Simulation summary

defect chalcopyrite CdGa2S4 [I-4]
functional: PBE
remark: without LO-TO splitting
highest Γ-point phonon frequency: 341 cm⁻¹
experiment: highest zone-centre phonon = 367 cm⁻¹ (infrared reflectivity)

AlGaP2 [P3m1], +0.8% strain applied along the [0001] axis
functional: PET-MAD-S 1.6 (machine-learned potential)
remark: without LO-TO splitting
highest Γ-point phonon frequency: 431 cm⁻¹

MoTe2, freestanding sheet, in-plane εxx = εyy = +1%
functional: r2SCAN
remark: without LO-TO splitting
highest Γ-point phonon frequency: 291 cm⁻¹

Al2InSb3 [P3m1], +0.5% strain applied along the [1-100] axis
functional: PET-OMAD-S (machine-learned potential)
remark: without LO-TO splitting
highest Γ-point phonon frequency: 316 cm⁻¹

rock-salt SrSe [Fm-3m]
functional: PET-OMat-S (machine-learned potential)
remark: without LO-TO splitting
highest Γ-point phonon frequency: 127 cm⁻¹
experiment: zone-centre TO phonon = 141 cm⁻¹

InNiZr2Cd [Cmmm]
functional: PET-OMat-S (machine-learned potential)
remark: without LO-TO splitting
highest Γ-point phonon frequency: 256 cm⁻¹

D022 Al3Nb
functional: LDA
remark: doubtful: differences from other cells or methods may come from unequal k-meshes, smearings or other settings; without LO-TO splitting
highest Γ-point phonon frequency: 363 cm⁻¹

B1 ZrN
functional: AM05
remark: without LO-TO splitting
highest Γ-point phonon frequency: 501 cm⁻¹

ZnIrLi2 [F-43m]
functional: optB86b-vdW
remark: without LO-TO splitting
highest Γ-point phonon frequency: 427 cm⁻¹

SnGaTi6 [P-6m2]
functional: PET-OMat-S (machine-learned potential)
remark: without LO-TO splitting
highest Γ-point phonon frequency: 266 cm⁻¹

Co2Hf [Fd-3m], under 3 GPa
functional: LDA
remark: without LO-TO splitting
highest Γ-point phonon frequency: 349 cm⁻¹

MoSeTe [R3m], +6.75% [1-100]/[11-20] shear strain
functional: PBE+D3(BJ)
remark: without LO-TO splitting
highest Γ-point phonon frequency: 315 cm⁻¹

CdPbTe2 [P3m1]
functional: SevenNet-l3i5 (machine-learned potential)
remark: without LO-TO splitting
highest Γ-point phonon frequency: 135 cm⁻¹

SiGe7 [P3m1], -4.5% strain applied along the [0001] axis
functional: LDA
remark: without LO-TO splitting
highest Γ-point phonon frequency: 418 cm⁻¹

Nb2Hf3Ti2C7 [Imm2]
functional: MACE-MPA-0 (machine-learned potential)
remark: without LO-TO splitting
highest Γ-point phonon frequency: 665 cm⁻¹

RbKGe2O3 [R-3m]
functional: LDA
remark: without LO-TO splitting
highest Γ-point phonon frequency: 733 cm⁻¹